{"formula": "Ti3In", "sg": "P63/mmc", "case": "cell parameters taken from Ti3Al", "xc": "LDA", "remark": "doubtful", "density of states within about 0.2 eV of the Fermi energy [states/eV per atom]": 0.788}
{"formula": "monoclinic barium bismuth oxide", "sg": "C2/m", "case": "+2.4% equibiaxial strain in (010)", "xc": "r2SCAN", "strain energy [meV atom⁻¹]": 11.95, "average in-plane stress (tensile positive) [GPa]": 4.840}
{"formula": "wurtzite cadmium monosulfide", "xc": "PBE+D4", "average volume per atom [Å³/atom]": 25.2, "measured": "volume = 25.12 Å³/atom (diffraction)"}
{"formula": "Nowotny–Juza lithium zinc phosphide", "case": "+1% equibiaxial strain in (001)", "xc": "PBE", "lowest Γ-point phonon frequency excluding acoustic modes (imaginary reported as negative) [cm⁻¹]": 218.6, "mean electronic dielectric constant ε_∞": 10.09, "direction-averaged n(0)": 3.177}
{"formula": "ordered Sn0.625Si0.375", "sg": "P3m1", "xc": "GFN1-xTB (tight binding)", "lowest Γ-point phonon frequency excluding acoustic modes (imaginary reported as negative) [cm⁻¹]": 16.22}
{"formula": "AlNbO4", "sg": "Cmmm", "xc": "SevenNet-l3i5 (machine-learned potential)", "remark": "without LO-TO splitting", "highest Γ-point phonon frequency [cm⁻¹]": 769}
{"formula": "NdLa", "sg": "R-3m", "case": "-0.75% equibiaxial strain in (0001)", "xc": "MACE-MPA-0 (machine-learned potential)", "average volume per atom [Å³/atom]": 35.8}
{"formula": "α-germanium(II) telluride", "case": "-2.4% equibiaxial strain in (10-10), other strain components zero", "xc": "PBEsol", "remark": "without LO-TO splitting", "highest Γ-point phonon frequency [cm⁻¹]": 111, "measured": "unstrained GeTe (rhombohedral, R3m): highest zone-centre phonon = 122 cm⁻¹ (A1 mode, Raman)"}
{"formula": "ordered Mg0.5Zn0.5O", "sg": "Amm2", "xc": "PBEsol", "formation energy from the elements [eV atom⁻¹]": -2.08}
{"formula": "ordered Ga0.5Al0.5N", "sg": "P3m1", "case": "+1.6% equibiaxial strain in (0001)", "xc": "HSE06@PBE", "calculated energy band gap [eV]": 3.96}
{"formula": "PbSi3C2Ge2", "sg": "P3m1", "xc": "PBE", "average volume per atom [Å³/atom]": 16.8}
{"formula": "TiSSe", "sg": "P-6m2", "xc": "optB88-vdW", "remark": "doubtful", "density of states within about 0.2 eV of the Fermi energy [states/eV per atom]": 0.316}
{"formula": "ZnSiN2", "sg": "P21/c", "xc": "PBE", "remark": "doubtful", "directionally averaged hole effective mass (harmonic mean) [mₑ]": 1.193}
{"formula": "MnSb2F12", "case": "sheet, -0.75% uniaxial strain in its plane, at right angles to a shortest lattice vector", "xc": "r2SCAN", "maximum local spin moment [Bohr magnetons]": 4.255, "strain energy [meV atom⁻¹]": 0.091, "σ_2D (uniaxial, tensile positive) [N/m]": -0.225}
{"formula": "LuInSi2O7", "sg": "C2", "xc": "PBE", "CBM effective mass [mₑ]": 0.44}
{"formula": "MgSiO3 (magnesium metasilicate)", "sg": "R3c", "xc": "MACE-MPA-0 (machine-learned potential)", "elastic constant C44 [GPa]": 120.2, "Hill-averaged Poisson ratio": 0.243, "aggregate compressional wave velocity V_P [km/s]": 10.12, "shear sound speed (polycrystalline) [km/s]": 5.892, "Debye temperature (elastic) [K]": 947.9, "measured": "MgSiO3 (Pbca): Poisson's ratio = 0.215 (295 K, Voigt-Reuss-Hill average of measured elastic constants); MgSiO3 (orthorhombic): longitudinal speed of sound = 8.078 km/s (single crystal, 298 K, Hill average from single-crystal elastic constants, Brillouin scattering); MgSiO3 (perovskite, Pnma): transverse speed of sound = 6.7 km/s (isotropic aggregate value); MgSiO3 (phase not stated): Debye temperature = 710 K"}
{"formula": "PbSiF6 (lead silicofluoride)", "sg": "R-3", "case": "+0.5% equibiaxial strain in (10-10)", "xc": "PBEsol", "remark": "doubtful", "directionally averaged hole effective mass (harmonic mean) [mₑ]": 4.393}
{"formula": "SbInSe2Te", "sg": "R3m", "xc": "PBE+D3(BJ)", "remark": "doubtful", "cell length c [Å]": 28.02}
{"formula": "half-Heusler ScNiBi", "xc": "r2SCAN", "average volume per atom [Å³/atom]": 20.0}
{"formula": "Si5P6O25", "sg": "R-3", "case": "+2.4% equibiaxial strain in (0001)", "xc": "HSE06@PBE", "calculated energy band gap [eV]": 7.38}
{"formula": "NbRhCoAg", "sg": "Pmmm", "case": "+3% equibiaxial strain in (001)", "xc": "r2SCAN", "distance from Ag to its farthest first-shell neighbor [Å]": 2.852, "perpendicular strain ε_⊥ along the (001) normal [%]": -3.098}
{"formula": "In2AlAsSb2", "sg": "Imm2", "case": "+1.2% equibiaxial strain in (100)", "xc": "r2SCAN", "strain energy [meV atom⁻¹]": 2.878, "average in-plane stress (tensile positive) [GPa]": 1.247}
{"formula": "LuRu3C", "sg": "Pm-3m", "xc": "LDA", "calculated energy band gap [eV]": 0.00}
{"formula": "ordered Ta0.5Nb0.5C", "sg": "P-6m2", "xc": "PBE", "average volume per atom [Å³/atom]": 13.2}
{"formula": "half-Heusler ZrCoBi", "case": "+1.5% equibiaxial strain in (110)", "xc": "GLLB-SC", "calculated energy band gap [eV]": 1.21}
{"formula": "Ba2Ag2PBi", "sg": "P-6m2", "case": "-1.5% equibiaxial strain in (11-20)", "xc": "PBE", "remark": "doubtful", "density of states within about 0.2 eV of the Fermi energy [states/eV per atom]": 0.070}
{"formula": "wurtzite indium mononitride", "sg": "P63mc", "xc": "PBEsol", "average volume per atom [Å³/atom]": 15.5, "measured": "volume = 15.39 Å³/atom (diffraction)"}
{"formula": "wurtzite zinc monosulfide", "case": "+2% equibiaxial strain in (0001), other strain components zero", "xc": "PBE", "calculated energy band gap [eV]": 1.93, "measured": "unstrained ZnS (2H, P63mc): band gap = 3.91 eV (2 K, gap at Gamma)"}
{"formula": "TiVO4", "sg": "P-421m", "xc": "r2SCAN", "magnetic moment [μB/atom]": 0.17}
{"formula": "PdCo", "sg": "P-3m1", "case": "-1% equibiaxial strain in (0001)", "xc": "PBE", "remark": "not the ground state", "a-axis lattice constant [Å]": 2.662, "cell length c [Å]": 8.585, "density [g/cc]": 10.43, "mean nearest-neighbor separation [Å]": 2.530, "distance from palladium to the closest atom in its first coordination shell [Å]": 2.634, "distance from Pd to its farthest first-shell neighbor [Å]": 2.874}
{"formula": "InSe (indium(II) selenide)", "case": "isolated sheet, uniaxial Δa/a_0 = +4%, with a the shortest lattice vector", "xc": "LDA (VWN)", "CBM effective mass [mₑ]": 0.33}
{"formula": "HfTeSe2", "case": "isolated sheet", "xc": "r2SCAN", "remark": "doubtful: it includes the strain energy of another functional's geometry", "formation energy from the elements [eV atom⁻¹]": -1.03}